r2SCAN+U gives wolframite-type TaGaO<sub>4</sub> a volume of 10.6 Å³ per atom.
r²SCAN gives Sc2AsS [R-3m] a volume of 19.2 Å³ per atom.
r2SCAN+rVV10 gives Th<sub>2</sub>N<sub>2</sub>S [P-3m1] a volume of 19.2 Å³ per atom.
r²SCAN gives SrMo2O4(AsO4)2 [P21/c] a volume of 14.0 Å³ per atom.
r²SCAN gives Ti<sub>2</sub>Y<sub>3</sub>N<sub>4</sub> [C2/m] a volume of 14.1 Å³ per atom.
r²SCAN predicts that Ni<sub>3</sub>U<sub>2</sub>Si<sub>6</sub> [Cmmm] has a volume of 15.3 Å³ per atom.
r2SCAN+rVV10 predicts that Bi<sub>2</sub>Ge<sub>2</sub>S<sub>5</sub> [P-3m1] has a volume of 23.2 Å³ per atom.
Experiment gives CoSb3 (Im-3) a volume of 23.05 Å³/atom (diffraction). r²SCAN predicts that CoSb3 [Im-3] has a volume of 23.2 Å³ per atom.
r²SCAN gives Li3Ta4O12 [P1] a volume of 11.2 Å³ per atom.
r²SCAN gives Pr<sub>2</sub>C<sub>2</sub>H [C2/c] a volume of 18.3 Å³ per atom.
GGA-PBEsol predicts that Mg2Ir6B [Fm-3m] has a volume of 13.8 Å³ per atom.
r²SCAN predicts that GaCuSeS [Cc] has a volume of 20.1 Å³ per atom.
r²SCAN predicts that SnZrTe [P4/nmm] has a volume of 24.6 Å³ per atom.
r2SCAN+rVV10 predicts that ordered Mg<sub>0.5</sub>Cd<sub>0.5</sub>Te<sub>0.75</sub>Se<sub>0.25</sub> [C2] has a volume of 32.1 Å³ per atom.
r²SCAN gives Bi<sub>2</sub>Sn<sub>2</sub>Mg [Cmc2<sub>1</sub>] a volume of 30.3 Å³ per atom.
r2SCAN+rVV10 gives Cu<sub>2</sub>BaGeSe<sub>4</sub> [P3<sub>1</sub>21] a volume of 24.6 Å³ per atom.
r²SCAN predicts that Sr<sub>5</sub>Ge<sub>2</sub>Bi [I4/mcm] has a volume of 34.4 Å³ per atom.
r²SCAN gives Al<sub>8</sub>Mn<sub>4</sub>Ca [I4/mmm] a volume of 16.0 Å³ per atom.
As measured, Co2Si (Pnma) has a volume of 10.89 Å³/atom (diffraction). r2SCAN+rVV10 gives α-Co<sub>2</sub>Si a volume of 10.4 Å³ per atom.
r²SCAN predicts that Ti<sub>4</sub>MgN<sub>2</sub> [Cmcm] has a volume of 13.0 Å³ per atom.
rev-vdW-DF2 gives SbTeSe4 [P2/m] a volume of 26.9 Å³ per atom.
r2SCAN+rVV10 predicts that Pt2S3 [R-3m] has a volume of 18.0 Å³ per atom.
GGA-PBEsol predicts that Zn<sub>2</sub>Er [Imma] has a volume of 18.6 Å³ per atom.
HSE gives Cs<sub>2</sub>SrC<sub>2</sub>O<sub>6</sub> [R-3m] a volume of 18.2 Å³ per atom.
r²SCAN predicts that AlNiFe<sub>2</sub> [F-43m] has a volume of 11.6 Å³ per atom.
r2SCAN+rVV10 predicts that C<sub>6</sub>O<sub>2</sub>N<sub>4</sub>F<sub>6</sub> [P2<sub>1</sub>/c] has a volume of 11.6 Å³ per atom.
r2SCANh predicts that LiNb8O10 [I41/amd] has a volume of 12.3 Å³ per atom.
r2SCAN+rVV10 predicts that AgCl<sub>2</sub> [C2/m] has a volume of 23.9 Å³ per atom.
When Ga5Gd3O12 (Ia-3d) is measured, the volume is 11.87 Å³/atom (diffraction). r²SCAN predicts that Ga<sub>5</sub>Gd<sub>3</sub>O<sub>12</sub> garnet has a volume of 11.8 Å³ per atom.
GGA-PBEsol predicts that Ga<sub>7</sub>Au<sub>4</sub>Sc<sub>3</sub> [C2/m] has a volume of 17.5 Å³ per atom.
r²SCAN predicts that AlGa<sub>2</sub>AsTe<sub>3</sub> [P1] has a volume of 29.1 Å³ per atom.
In experiments on VAgRb2S4 (Fddd), the volume is 28.16 Å³/atom (diffraction). r²SCAN gives VAgRb<sub>2</sub>S<sub>4</sub> [Fddd] a volume of 28.6 Å³ per atom.